DFT results

1. Ta2WCN2 in Amm2: PET-OMAD-S (machine-learned potential) mean atomic volume 11.2 A^3/atom
2. Ag<sub>2</sub>TaNbO<sub>6</sub> in R3, #146, +3% isotropic strain within the (0001) plane: MACE-MPA-0 (machine-learned potential) mean atomic volume 13.1 A^3/atom
3. Y2Si3As4O3 in P-421m: DFT-PBE volumetric mass density 4.182 g cm⁻³, average nearest-neighbor distance ⟨d<sub>NN</sub>⟩ 2.066 angstrom, lattice parameter along the a axis 9.494 angstrom, c 5.372 angstrom, ⟨d<sub>NN</sub>⟩ (As site, 2-fold coordination) 2.333 angstrom
4. AgCuTa<sub>2</sub>O<sub>6</sub> in R32, #155, ε = +1% along [0001], all other strain components zero: optB86b-vdW (remark: doubtful: it includes the strain energy of another functional's geometry) strain energy per atom -0.974 meV atom⁻¹
5. SnGe in I-4m2, #119, +1% isotropic strain within the (110) plane: GFN1-xTB (tight binding) strain energy per atom 2.425 meV atom⁻¹, average in-plane stress (tensile positive) 1.776 GPa
6. La<sub>2</sub>RuAlO<sub>6</sub> in P4/mmm, #123: DFT-PBEsol mean atomic volume 11.4 A^3/atom
7. Ti<sub>3</sub>Ta<sub>3</sub>Al<sub>2</sub>C<sub>4</sub> in P3m1, #156: TPSS computed electronic band gap 0.00 eV
8. HfSn<sub>3</sub>O<sub>8</sub> in P-4m2, #115: DFT-PBE volumetric mass density 7.793 g cm⁻³, average nearest-neighbor distance ⟨d<sub>NN</sub>⟩ 2.050 angstrom, lattice parameter along the a axis 3.596 angstrom, c 10.92 angstrom, ⟨d<sub>NN</sub>⟩ (Sn site, 4-fold coordination) 2.055 angstrom
9. Ba<sub>2</sub>PbWO<sub>6</sub> in I4/m, #87, using the Ba<sub>2</sub>CaWO<sub>6</sub> cell parameters: HSE06@PBE computed electronic band gap 2.69 eV
10. Au5Cu3Sn8 in C2/m, -0.75% biaxial strain in the (001) plane: DFT-r2SCAN mean atomic volume 21.1 A^3/atom
11. Y<sub>6</sub>InAlN<sub>8</sub> in C2/m, #12, uniaxially strained by -0.75% along [100]: DFT-PBE computed electronic band gap 0.70 eV
12. LaAlSe<sub>3</sub> in I-4m2, #119: DFT-PBEsol min. optical phonon freq. at Γ (imag. as negative) 16.39 1/cm
13. MnBr2 in C2/m: DFT-HSE06 magnetic moment 0.00 Bohr magnetons per atom
14. MnFe<sub>2</sub>CoNi<sub>8</sub> in C2/m, #12, ε = +2% along [100], all other strain components zero: SevenNet-0 (machine-learned potential) strain energy per atom 3.702 meV atom⁻¹, uniaxial tensile stress (negative in compression) 5.232 GPa
15. potassium antimonide in Fm-3m, #225, 2 GPa: PET-OMat-S+D3(BJ) (machine-learned potential) mean atomic volume 32.8 A^3/atom [experiment: K3Sb (P63/mmc) at ambient pressure: volume = 42.02 Å³/atom (diffraction)]
16. Sn<sub>4</sub>S<sub>5</sub>Se<sub>3</sub>, nanosheet, uniaxial strain of +0.5% in the sheet plane, transverse to the shortest primitive vector: DFT (LDA) (remark: doubtful) ionisation energy 6.29 eV